Simulation summary

β-GaSe (space group P6₃/mmc) was studied in r2SCAN+D3(BJ), where its computed smallest valence-to-conduction band gap at the same k-point equals 1.488 eV. In experiments on GaSe (P63/mmc), the smallest direct gap is 1.97 eV (powder, diffuse reflectance).
Within PBE0@PBE, CdS₂Zn(112̄0) surface (space group P3m1) (5.9 Å film) is found to have a computed smallest valence-to-conduction band gap at the same k-point of 4.095 eV.
Within HSE06@PBE, AsIr₂S₂Sb(0 0 1) surface (space group P2₁) (5.9 Å film) is found to have a computed smallest valence-to-conduction band gap at the same k-point of 0.987 eV.
An ultrathin sheet of MoSSe (space group C2/m) (2 layers) was studied in LDA, where its computed smallest valence-to-conduction band gap at the same k-point equals 1.513 eV.